Calculated properties

| Compound | Space group | System | Theory | V/N [Å3/atom] | measured |
|---|---|---|---|---|---|
| BaMoSe₃ | P6₃/mmc | - | PET-OMat-S (machine-learned potential) | 26.3 | - |
| Cs₂PoBr₆ | Fm3̄m | - | r2SCAN+SOC | 38.6 | volume = 36.87 Å³/atom (diffraction) |
| Al4AsSb3 | Fmm2 | - | HSE | 27.6 | - |
| silver bismuth telluride | R3̄m | R3̄m before relaxation | r²SCAN | 29.6 | AgBiTe2 (P-3m1): volume = 29.89 Å³/atom (diffraction) |
| ZrPtSi | Pnma | +2% axial strain in the [001] direction | GGA-PBEsol | 16.2 | unstrained ZrPtSi (Pnma): volume = 16.17 Å³/atom (295 K, diffraction) |
| Ba₄Zn₆AlTlSn₈ | I4̄2m | - | HSE03 | 26.9 | - |
| Ge₂Bi₂S₅ | P3̄m1 | (0001) in-plane biaxial strain of -1.2% | r2SCAN+rVV10 | 22.9 | - |
| hafnium germanate | Cmmm | - | WC | 11.1 | HfGeO4 (I41/a): volume = 10.34 Å³/atom (diffraction) |